[r2SCAN] Co5 Pd1 (space group Cm, monoclinic), ferromagnetic configuration: calculated bandgap energy = 0.00 eV
[r2SCAN] Ge3 Si4 Sn3 (space group Imm2, orthorhombic) (remark: doubtful: it includes the strain energy of another functional's geometry): formation energy from the elements = 0.13 eV per atom
[PBEsol] Mn2 Ni1 S2 Se1 (space group P3m1, trigonal), (11-20)-plane biaxial strain: +2%, cell clamped out of plane (remark: doubtful): average distance from each atom to its closest neighbor = 2.436 Å, minimum first-shell distance around Ni = 2.303 Å, longest Ni–X distance (X = first-shell neighbor) = 2.309 Å
[PBEsol] Sr2CaTi3O9 (space group P4/mmm) (remark: doubtful): hole effective mass mh* harmonically averaged over directions = 1.127 m_e
[r2SCAN] Ce1 Ga6 Pd1 (space group P4/mmm, tetragonal): lattice parameter a = 4.346 Å, cell length c = 7.806 Å, ρ = 7.489 g/cc, average distance from each atom to its closest neighbor = 2.602 Å, minimum first-shell distance around Pd = 2.560 Å, longest Pd–X distance (X = first-shell neighbor) = 2.560 Å [experimental value: a = 4.345, c = 7.917 Å (layered tetragonal, single crystal X-ray diffraction)]
[PET-OMAD-S (machine-learned potential)] Hf1 N8 Ti7 (space group P2/m, monoclinic), biaxially strained by -0.5% in the (100) plane: strain energy per atom = 0.840 meV per atom, average of the two in-plane principal stresses (tension taken as positive) = -2.781 GPa
[PBEsol] gamma-WO3, biaxially strained by -0.8% in the (001) plane: lattice parameter a = 7.562 Å, b = 7.438 Å, cell length c = 7.729 Å, ρ = 7.085 g/cc, average distance from each atom to its closest neighbor = 1.809 Å, minimum first-shell distance around W = 1.784 Å [experimental value: WO3 (monoclinic, P21/c): a = 7.297, b = 7.528, c = 7.68 Å (powder, P21/n setting, XRD Rietveld refinement, on the paper's own axes); unstrained WO3 (P21/c): density = 7.16 g/cm³ (crystalline, approximate)]
[PBEsol] tetragonal SrRuO3 (space group I4/mcm, tetragonal), biaxially strained by -0.75% in the (001) plane: cell volume per atom = 11.8 Å^3/atom [experimental value: unstrained SrRuO3 (Pnma): volume = 12.08 Å³/atom (diffraction)]
[r2SCAN] Cu1 In1 (space group P-3m1, trigonal), using the AuIn cell parameters: DOS within ~0.2 eV of EF = 0.394 states/eV per atom
[PET-OMAD-S (machine-learned potential)] C40 MoSi2: formation energy from the elements = -0.58 eV per atom [experimental value: MoSi2 (I4/mmm): formation enthalpy = -31.48 kcal/mol (298 K)]
[LDA] Al1 Ga2 N3 (space group I-4m2, tetragonal): elastic stiffness constant C13 = 155.8 GPa, elastic stiffness constant C33 = 284.8 GPa, elastic stiffness constant C44 = 164.7 GPa, νH = 0.259, hardness (Vickers, empirical estimate) = 17.38 GPa, polycrystalline longitudinal elastic wave velocity vl = 8.160 km/s
[r2SCAN] Bi1 S2 Tl1 (space group R-3m, rhombohedral) (remark: without LO-TO splitting): top zone-centre optical mode = 244 cm⁻¹
[PBEsol] In3AlN2P2 (space group Cmm2): cell volume per atom = 18.8 Å^3/atom
[PBE] O2 Sc1 Ta1 (space group Pnnm, orthorhombic), biaxially strained by +0.5% in the (100) plane: DOS within ~0.2 eV of EF = 0.300 states/eV per atom
[HSE06] Bi1 O6 Pb2 Ta1 (space group Amm2, orthorhombic), +1.12% [001]/[100] shear strain: calculated bandgap energy = 2.55 eV
[LDA+SOC] Ga2 Se1 Te1 (space group Cm, monoclinic): DOS within ~0.2 eV of EF = 0.023 states/eV per atom
[PBE] Al1 O3 Sc1 (space group Pm-3m, cubic): polycrystalline longitudinal elastic wave velocity vl = 9.537 km/s, transverse sound velocity vt of the polycrystalline aggregate = 5.618 km/s, elastic Debye temperature θD = 869.8 K [experimental value: Al1 O3 Sc1 (perovskite, Pnma): longitudinal speed of sound = 10.08 km/s (isotropic aggregate value), transverse speed of sound = 5.72 km/s (isotropic aggregate)]
[GFN1-xTB (tight binding)] Se8 Si1 Ti3 (space group C2/m, monoclinic), biaxially strained by -2.4% in the (100) plane: cell volume per atom = 18.4 Å^3/atom
[SevenNet-0 (machine-learned potential)] Ba2 O6 Sn1 Zr1 (space group P4/mmm, tetragonal): elastic stiffness constant C44 = 80.86 GPa
[PBEsol] Co1 Fe1 Pt2 (space group Cmmm, orthorhombic): total magnetic moment per atom = 1.45 μB per atom
[r2SCAN] wurtzite SiGe (space group P6_3mc, hexagonal): calculated smallest direct gap = 0.788 eV
[PBEsol] Al1 In2 N4 Sc1 (space group P-42m, tetragonal), using the ScGa2AlN4 cell parameters: hole effective mass mh* harmonically averaged over directions = 1.221 m_e
[PBE] Ge1 O4 Sn1 (space group Cmmm, orthorhombic), +5.4% [001]/[010] shear strain: calculated smallest direct gap = 1.022 eV
[PBE] Cd2 Se3 Zn1 (space group I4/mmm, tetragonal), using the Eu2ZnSe3 cell parameters: average distance from each atom to its closest neighbor = 2.687 Å, mean Cd-site bond distance (CN = 6) = 3.058 Å
[vdW-DF] ZrTiSe4 (space group P-4m2): calculated bandgap energy = 0.15 eV
[PBEsol] SrPbSe2 (space group R-3m): electron effective mass m* = 0.20 m_e
[PBE] Cr2 N5 Ti2 Zr1 (space group R3m, rhombohedral), +3% [0001] uniaxial strain, lateral dimensions fixed: average distance from each atom to its closest neighbor = 2.135 Å, minimum first-shell distance around Cr = 2.101 Å, longest Cr–X distance (X = first-shell neighbor) = 2.131 Å
[PBE+D3(BJ)] Mo3ReS8 (space group P-6m2), at 1 GPa: DOS within ~0.4 eV of EF = 0.253 states/eV per atom
[PBEsol] As2 Ga4 P1 Sb1 (space group P-42m, tetragonal), using the Al4SbAs2P cell parameters (remark: doubtful: the gap is so narrow that the bands may be crossed or inverted): calculated smallest direct gap = 0.067 eV
[PET-OMat-S (machine-learned potential)] LaReZn2 (space group P4/mmm): lowest Γ-point phonon frequency excluding acoustic modes (imaginary reported as negative) = 90.99 cm⁻¹
[PBE+U] SrFeNO2 (space group P4/mmm): total magnetic moment per atom = 0.60 μB per atom
[r2SCAN+rVV10+SOC] InTe (space group P63/mmc): bulk modulus B = 23 GPa [experimental value: InTe (I4/mcm): bulk modulus = 28.7 GPa (high-pressure diffraction)]